{"compound": "Mg2SnGe2O8", "space_group": "C2/m", "method": "evGW0@r2SCAN", "calculated band gap [eV]": 5.57}
{"compound": "ZrNbSnS6", "space_group": "P3m1", "method": "rev-vdW-DF2", "density of states within about 0.4 eV of the Fermi level [states/eV per atom]": 0.269}
{"compound": "cobalt monogermanide", "space_group": "R-3m", "method": "LDA", "density of states within about 0.4 eV of the Fermi level [states/eV per atom]": 0.786, "spin polarisation near the Fermi level [%]": -31.28, "largest spin moment on one atom [μB]": 0.623}
{"compound": "Pb4S3Se", "space_group": "Cmmm", "system": "tin-on-lead substitution (next to 5 S and 1 Se), 1 in 16", "method": "SG4", "remark": "doubtful: it includes the strain energy of another functional's geometry", "substitution energy [eV]": 0.18}
{"compound": "Pt2NiAg", "space_group": "P4/mmm", "method": "EAM (force field)", "shear modulus (Hill average) [GPa]": 47.85, "Young's modulus (Hill average) [GPa]": 131.6, "elastic constant C11 [GPa]": 289.5, "elastic constant C12 [GPa]": 127.2, "elastic constant C13 [GPa]": 152.1, "elastic constant C33 [GPa]": 178.1}
{"compound": "BiSbTe", "space_group": "Pnma", "system": "neutral antimony vacancy defect, 24-atom cell, from the pure elements", "method": "HSE06", "remark": "doubtful: it includes the strain energy of another functional's geometry", "formation energy [eV]": 1.34}
{"compound": "Hf2Zr3Rh3", "space_group": "Immm", "system": "(100) surface, 5.1 Å film", "method": "HSEsol", "remark": "doubtful: it includes the strain energy of another functional's geometry", "surface energy [J/m2]": 2.35}
{"compound": "kesterite CZTSe", "space_group": "I-4", "system": "ruthenium-on-tin substitution, 1 in 4", "method": "PBEsol", "substitution energy [eV]": 1.75}
{"compound": "Sn5Ge6Si5", "space_group": "P3m1", "system": "neutral Sn vacancy (next to 3 Ge and 1 Si), 64-atom cell, from the pure elements", "method": "BEEF-vdW", "remark": "doubtful: it includes the strain energy of another functional's geometry", "formation energy [eV]": 1.42}
{"compound": "AgBiOSe (101) surface", "space_group": "P4/nmm", "system": "11.0 Å film", "method": "r²SCAN", "calculated band gap [eV]": 0.54, "experiment": "bulk AgBiOSe (P4/nmm): band gap = 0.96 eV (powder, optical characterization)"}
{"compound": "orthorhombic ruthenium diboride", "system": "aluminum-on-ruthenium substitution, 1 in 8", "method": "PET-MAD-S 1.6 (machine-learned potential)", "substitution energy [eV]": 1.99}
{"compound": "RuCuZn2", "space_group": "R-3m", "method": "optPBE-vdW", "mean Fermi velocity [10⁵ m/s]": 4.740}